DFT results

Experimentally, CaH2 (Pnma) has a volume of 12.25 Å³/atom (150 K, diffraction). r2SCAN gives CaH2 (space group P4/nmm, #129) an average volume per atom of 12.1 A^3/atom.